| Formula | Space group | Case | Theory | Remark | Result | lab value |
|---|---|---|---|---|---|---|
| beta-silver(I) molybdate | - | - | r2SCAN+U | - | mean atomic volume 14 Å³/atom | volume = 14.45 Å³/atom (298 K, diffraction) |
| LiC5 | Cmmm | spin-orbit: if heavy | linear response in r2SCAN | - | EPC constant λ 0.42 | - |
| Zr2TaB6 | P6/mmm | (11-26) surface | r²SCAN | - | surface formation energy 2.6 J m-2 | - |
| Cs4Mg3Br4Cl6 | Cmce, orthorhombic | - | HSE | - | calculated direct gap Eg^dir 5.88 eV; bandgap calculated with spin–orbit coupling (SOC) 5.73 eV | - |
| Ga11SiO18 | Cm, monoclinic | - | r2SCAN, from the optical spectrum | - | ωp,intra 2.61 eV | - |
| Cu3In3Se2S4 | P-4m2, tetragonal | - | r²SCAN | - | mean atomic volume 22 Å³/atom | - |
| NiCu5Zn2 | I4/mmm, tetragonal | - | r²SCAN | - | mean atomic volume 12 Å³/atom | - |
| Li2BeSiO4 (lithium beryllium silicate) | I-4, tetragonal | (112) surface | r²SCAN | may be polar | surface formation energy 3.1 J m-2 | - |
| Ag2HgCl4 | Cmmm | - | HSE | - | calculated direct gap Eg^dir 2.21 eV | - |
| KPt2Zn2 | I4/mmm, tetragonal | - | r²SCAN | - | imaginary part of the interband dielectric function averaged over 800–2500 nm 12.3; spectrally averaged (700–1350 nm) volume-normalised absorption of a small nanosphere in water 7.2 μm² per μm³; spectrally averaged (400–700 nm) volume-normalised absorption of a small nanosphere in water 18.9 μm² per μm³ | - |
| RaTcO3 | P63/mmc, hexagonal | - | r²SCAN | - | calculated bandgap energy 1.7 eV | - |
| K6AlO3 | P-1, triclinic | - | r²SCAN | - | imaginary part of the interband dielectric function averaged over 800–2500 nm 6.2; spectrally averaged (700–1350 nm) volume-normalised absorption of a small nanosphere in water 66.3 μm² per μm³; spectrally averaged (400–700 nm) volume-normalised absorption of a small nanosphere in water 6.2 μm² per μm³ | - |
| Zn11Tl | I41/amd | - | r²SCAN | - | density 7.93 g/cm3; cohesive energy Ec 1.48 eV per atom; D(EF) 0.247 per eV per atom | - |
| Mg2MnCu3Sb2As | Imm2, orthorhombic | double counting: fixed, bands: r2scan, kelvin: 600 | r2SCAN+DMFT at 600 K with a fixed double counting | - | relative resistivity variation (assumed scattering rate 1/τ → 0.1/τ) 33 %; paramagnetic DMFT electronic thermal conductivity at 600 K 4.9 W/m·K | - |
| Ta2Fe3Co | P63/mmc | - | r²SCAN | - | plasma frequency anisotropy ωp,mid/ωp,max along the principal axes 0.88; flat-surface solar absorptance 38 %; light transmittance τv of a layer of thickness 10 nm under daylight illumination 15 %; plasmonic FOM (−Re ε/Im ε) at 633 nm 0.00; R(633 nm) 60 %; polarization-dependent reflectance difference (633 nm) 1 points | - |
| V2MnCo2NiSb3 | Imm2 | double counting: fixed, bands: r2scan, kelvin: 600 | r2SCAN+DMFT at 600 K with a fixed double counting, paramagnetic, with an assumed rate for phonons | - | ρ(T = 600 K) calculated within DMFT 479 μΩ cm; thermoelectric power calculated within DMFT at 600 K -123 μV K⁻¹ | - |
| Bi2ZnTiO6 (bismuth zinc titanate) | Pc, monoclinic | - | r²SCAN | - | shear modulus G 35 GPa; modulus of elasticity 88 GPa | - |
| GaAl3N4 | R3m | - | HSE | - | magnetic moment 0.0 μB per atom | - |
| CaMgAlSiP | P3m1, trigonal | - | a fit to the RPA's screening (on r2SCAN's bands) | - | screening parameter μ 1.19 Å⁻¹ | - |
| BeAl4S7 | C2, monoclinic | - | DD-RSH-CAM | - | calculated bandgap energy 4.5 eV | - |
| Sr4Ca2V5MoO18 | P4/mmm, tetragonal | pH: 7 | a Pourbaix diagram (r2SCAN, with tabulated energies of ions and oxides) | - | Pourbaix decomposition energy at pH 7 and 1.23 V 0.36 eV per atom; fraction of atoms, not counting oxygen and hydrogen, that pass into solution or the gas phase at pH 7 and a potential of 1.23 V 100 %; volume of O-bearing solid corrosion products normalized to the volume of material consumed (pH 7, 1.23 V) 0.0 | - |
| Na5Sb | Pmmn, orthorhombic | (021) surface | r²SCAN | - | surface formation energy 0.2 J m-2 | - |
| Al2Ti3Si2O13 | P31m, trigonal | - | r²SCAN | - | low-frequency dielectric constant 16 | - |
| brannerite-type magnesium metavanadate | - | - | r²SCAN | - | mean atomic volume 11 Å³/atom | volume = 11.28 Å³/atom (diffraction) |
| CdZnSb3As | P41, tetragonal | (001) surface | r²SCAN | - | surface formation energy 0.3 J m-2 | - |
| Ba3Y4O9 | P6322, hexagonal | - | r²SCAN | - | γ_min for Γ-point modes with ω > 50 cm⁻¹ 0.07; mode Grüneisen parameter γi for the highest zone-centre optical mode 1.39; pressure coefficient of the highest zone-center phonon frequency 8.57 cm⁻¹ per GPa; maximum phonon frequency ω_max at the Gamma point (no NAC) 673 cm-1; pressure coefficient of the highest-frequency Raman-active mode 6.79 cm⁻¹ per GPa; bulk modulus from hydrostatic compression 109 GPa | - |
| Cs4BaSr3As4O12 | P3, trigonal | - | r²SCAN | - | bulk modulus B 35 GPa | - |
| LiW3O8 | P-1, triclinic | - | r²SCAN | - | bulk modulus B 128 GPa | - |
| MnSe (manganese(II) selenide) | P63/mmc, hexagonal | - | HSE | - | largest local moment 4.42 μB; saturation magnetization 0.00 T; min(E_non-FM) − EFM -70 meV per magnetic atom | - |
| Cs3Mg3VW3O16 | R3c, rhombohedral | - | r2SCAN+U | - | density 4.75 g/cm3; ΔE vs. competing phases 43 meV per atom | - |
| zinc-blende SnSi | - | temperature: 600, bands: hse06, carriers: electrons, doping: 19 | AMSET without the carriers' screening of phonons (r2SCAN's bands fitted to HSE06's, with spin-orbit coupling) | - | POP share of the total electron scattering rate at 600 K (pure crystal) 16 %; inverse electron lifetime due to polar phonons in the impurity-free crystal at 600 K 2.1 per ps; electrical conductivity σ calculated with AMSET for 10¹⁹ cm⁻³ electron doping at 600 K 438 S/cm; AMSET thermopower at n = 10¹⁹ cm⁻³ and T = 600 K -412 μV K⁻¹ | - |
| CsK2P | P-3m1 | - | r2SCAN+rVV10 | - | bulk modulus B 15 GPa | - |